{"compound": "NaYOS", "space_group": "Pmm2", "method": "SevenNet-0+D3(BJ) (machine-learned potential)", "lowest zone-center optical phonon frequency (negative if imaginary) [cm⁻¹]": 88.06}
{"compound": "2H-SnS2", "space_group": "P-3m1", "system": "+0.5% biaxial strain in the (0001) plane", "method": "PBE+D3(BJ)", "strain perpendicular to the (0001) plane [%]": -0.477}
{"compound": "spinel Cr2FeS4", "system": "at 2.5 GPa", "experiment": "Cr2FeS4 (Fd-3m) at ambient pressure: volume = 17.85 Å³/atom (diffraction)", "method": "DFT-PBE", "average volume per atom [Å³ per atom]": 16.8}
{"compound": "PtSi", "space_group": "Fm-3m, No. 225", "method": "DFT-PBE", "DOS within ~0.2 eV of EF [states/eV per atom]": 0.435, "GH [GPa]": 26.23, "Young's modulus (Voigt–Reuss–Hill average) [GPa]": 74.69, "structural energy difference relative to the Pnma form [meV per atom]": 343.0}
{"compound": "ordered LiNb0.5Ta0.5O3", "space_group": "R3, No. 146", "method": "DFT-r2SCAN", "remark": "doubtful: it includes the strain energy of another functional's geometry", "E_f [eV per atom]": -2.80}
{"compound": "NbSiC2", "space_group": "P3m1, No. 156", "method": "DFT-r2SCAN", "average volume per atom [Å³ per atom]": 12.2}
{"compound": "Fe3Mn4TiO12", "space_group": "Im-3, No. 204", "method": "PBE+U", "magnetic moment [μB per atom]": 1.30}
{"compound": "Sr5Rh12Co2C10", "space_group": "Fmmm", "method": "DFT-PBE", "maximum site-projected spin moment [Bohr magnetons]": 0.000}
{"compound": "In3GaO6", "space_group": "R-3", "system": "R-3 order with 12% unlike pairs", "method": "MACE-MPA-0 (machine-learned potential)", "relative energy E_rel (reference: R3 ordering) [meV per atom]": 6.555}
{"compound": "ZrSi3C2Ge2", "space_group": "Pmm2, No. 25", "method": "DFT-PBEsol", "ρ_calc [g cm⁻³]": 4.495, "avg. NN distance rNN [Å]": 2.050, "cell parameter a [Å]": 3.114, "unit-cell parameter b [Å]": 3.474, "length of lattice vector c [Å]": 11.78, "average Zr-site bond length (2 nearest neighbors) [Å]": 2.174}
{"compound": "CuCl2", "system": "sheet, +1.5% uniaxial strain in its plane, at right angles to a shortest lattice vector", "method": "PBEsol+U", "remark": "doubtful: it relaxed to a cell whose proportions differ from the given one's by over 8%", "IP [eV]": 7.02}
{"compound": "K2GeF6", "space_group": "P-3m1", "system": "-1.5% uniaxial strain along [0001]", "method": "HSE06@PBE", "calculated direct band gap [eV]": 8.474}
{"compound": "ordered Hf0.5Ti0.5SeTe", "system": "sheet", "method": "AM05", "DOS within ~0.2 eV of EF [states/eV per atom]": 0.309}
{"compound": "ordered Mg0.5Hg0.5Se", "space_group": "P-4m2, No. 115", "method": "DFT-PBE", "average volume per atom [Å³ per atom]": 28.8}
{"compound": "MoSeTe", "space_group": "P-6m2", "system": "+1% biaxial strain in the (0001) plane", "method": "DFT (LDA)", "average volume per atom [Å³ per atom]": 21.7}
{"compound": "W3NbO8", "space_group": "P2/m, No. 10", "method": "DFT-PBE", "E_f [eV per atom]": -2.02}